r²SCANh gives chalcostibite CuSbS2 (Pnma) (at 4.5 GPa) a calculated energy band gap of 1.7 eV. In the lab, CuSbS2 (Pnma) shows an optical gap of 1.4 eV (taken as an indirect edge, at an unstated temperature, by diffuse reflectance, on a powder).